First-principles data

| compound | space group | observed | theory | volume [Å³/atom] |
|---|---|---|---|---|
| rock-salt lanthanum phosphide | Fm-3m | volume = 27.18 Å³/atom (diffraction) | PET-OMAD-S (machine-learned potential) | 26.9 |